We ran DFT (PBE) on CrPdO2 [C2/m, #12] (+3% isotropic strain within the (001) plane) and found that its a-axis length is 5.151 Å, its b-axis lattice constant is 3.066 Å, its c-axis lattice parameter is 6.238 Å, its density ρ is 6.663 g/cm³, its average nearest-neighbor distance is 2.004 Å and its shortest Pd–neighbor distance in the first coordination shell is 2.022 Å.

When YSc2BAs4 [Pmmm, #47] (P = 5 GPa) is calculated with DFT (PBE), the near-Fermi-level density of states (DOS, window half-width ≈ 0.2 eV) is 0.338 states/eV per atom.

When PtNi7Ge7Si [Cm] is calculated with DFT (PBEsol), the formation energy is -0.41 eV/atom.

When AlCoAg [I4mm, #107] (+3% isotropic strain within the (001) plane) is calculated with DFT (PBEsol), the frequency of the lowest Γ-point optical mode (negative values denote imaginary frequencies) is 138.7 cm^-1.

When NbTaN [Cm, #8] (+1.6% isotropic strain within the (001) plane) is calculated with MACE-MPA-0 (machine-learned potential), the volume per atom is 13.9 Å^3/atom.

We ran r2SCAN meta-GGA on VInP2Br2 [Pm, #6] (remark: doubtful: it includes the strain energy of another functional's geometry) and found that its formation energy is -0.35 eV/atom.

We ran SevenNet-0 (machine-learned potential) on HfZrGe2O8 [C222] and found that its frequency of the lowest Γ-point optical mode (negative values denote imaginary frequencies) is 66.29 cm^-1.

When L21 SnNiCu2 is calculated with r²SCAN+rVV10, the near-Fermi-level density of states (DOS, window half-width ≈ 0.2 eV) is 0.399 states/eV per atom and the average band velocity magnitude at EF is 8.018 10⁵ m/s.

We ran PET-OMat-S (machine-learned potential) on Nb3Ta4C7 [R-3m, #166] and found that its formation energy is -0.59 eV/atom.

When BiAsTe [P3m1, #156] (using the BiSbTe cell parameters) is calculated with r²SCAN+D3(BJ) (remark: doubtful: so small a gap may close between the k-points), the calculated VBM–CBM gap is 0.05 eV.

We ran CHGNet 0.3.0 (machine-learned potential) on NiFeZnO4 [Imma, #74] (-0.5% isotropic strain within the (100) plane) and found that its strain energy is 0.261 meV atom⁻¹ and its average in-plane stress (σxx + σyy)/2 (tensile > 0) is -0.803 GPa.

We ran DFT (PBE) on AlBi2FeO6 [R3] (on the lattice of ScBi2FeO6) (remark: doubtful) and found that its me* is 4.73 m₀.

We ran DFT (PBEsol) on Na5Cl4Br [R-3m, #166] and found that its volume per atom is 22.7 Å^3/atom.

We ran GFN1-xTB (tight binding) on SnMo3S4Se4 [Pmm2, #25] (-0.75% isotropic strain within the (010) plane) (remark: doubtful: it relaxed to a cell whose proportions differ from the given one's by over 8%) and found that its volume per atom is 18.9 Å^3/atom.

When Pd3Rb2Se4 [Fddd, #70] is calculated with PBEsol0, the calculated direct band gap is 2.645 eV.

When hexagonal close-packed Al is calculated with PET-OMAD-S (machine-learned potential), the frequency of the lowest Γ-point optical mode (negative values denote imaginary frequencies) is 144.4 cm^-1.

We ran DFT (PBEsol) on Mg4CdS5 [R3m, #160] and found that its harmonic average of the effective mass of holes over crystal directions is 0.601 m₀.

When V2OTeI2 [P4mm, #99] (P = 8 GPa) is calculated with DFT-LDA, the calculated VBM–CBM gap is 0.00 eV.

We ran PET-OMat-S (machine-learned potential) on Ni3Co3FePt [P4mm, #99] and found that its formation energy is -0.05 eV/atom.

When NbFeBa2O6 [P4/mmm, #123] (-1.5% isotropic strain within the (001) plane) is calculated with revTPSS (remark: not the ground state), the near-Fermi-level density of states (DOS, window half-width ≈ 0.2 eV) is 0.234 states/eV per atom, the electron spin polarization in an energy window around EF is -45.24 % and the max. atomic spin moment ms is 3.383 Bohr magnetons.

When MoW3 [Pm-3n, #223] is calculated with DFT (PBE), the near-Fermi-level density of states (DOS, window half-width ≈ 0.2 eV) is 0.342 states/eV per atom.

When Lu2O3 [P6/mmm, #191] is calculated with DFT (PBEsol), the density ρ is 7.961 g/cm³, the average nearest-neighbor distance is 2.207 Å, the a-axis length is 5.723 Å, the c-axis lattice parameter is 2.926 Å and the ⟨d⟩ from the Lu site to its 6 NNs is 2.207 Å. Experiment gives Lu2O3 (Ia-3) a density of 9.41 g/cm³.

When Cu2Au [I4/mmm, #139] is calculated with DFT (PBEsol), the calculated VBM–CBM gap is 0.00 eV.

When breithauptite (NiSb) is calculated with DFT-LDA, the formation energy is -0.33 eV/atom. Measurements on it find a formation enthalpy of -66.2 kJ/mol, or -0.343 eV/atom (NiAs type, 298 K).

We ran DFT (PBE) on IrAg6Co5 [P3m1, #156] and found that its total magnetic moment per atom is 0.74 Bohr magnetons per atom.

We ran PBE+U on TiEuO3 [I4/mcm, #140] and found that its total magnetic moment per atom is 0.00 Bohr magnetons per atom. In experiments on TiEuO3 (I4/mcm), the saturation moment per atom is 1.346 μB (perovskite, slightly tetragonal at low temperature, powder, SQUID magnetometry).

When Sn8C5Ge3 [Pm] (at 10 GPa) is calculated with DFT-LDA, the volume per atom is 16.6 Å^3/atom.

We ran rigid-ion Morse (force field) on alpha-quartz GeO2 and found that its volume per atom is 16.6 Å^3/atom. Experimentally, it has a volume of 13.54 Å³/atom (298 K, diffraction).

When MnPS3 [C2/m, #12] (-1% isotropic strain within the (001) plane) is calculated with DFT-LDA, the total magnetic moment per atom is 0.00 Bohr magnetons per atom.

When ZnSiN2 [P-6m2, #187] is calculated with PET-OMAD-S (machine-learned potential), the VRH shear modulus G is 74.28 GPa, the Hill Young's modulus EH is 199.4 GPa, the elastic constant C11 is 279.8 GPa, the elastic constant C12 is 206.1 GPa, the elastic constant C13 is 150.1 GPa and the elastic constant C33 is 323.5 GPa.

When NbVO4 [Cmmm] (+2.25% uniaxial strain along [001]) is calculated with r2SCAN meta-GGA, the volume per atom is 11.0 Å^3/atom.

We ran r2SCAN meta-GGA on Ti2AlCuO6 [R3, #146] (-1.2% isotropic strain within the (0001) plane) and found that its strain energy is 4.131 meV atom⁻¹ and its average in-plane stress (σxx + σyy)/2 (tensile > 0) is -5.707 GPa.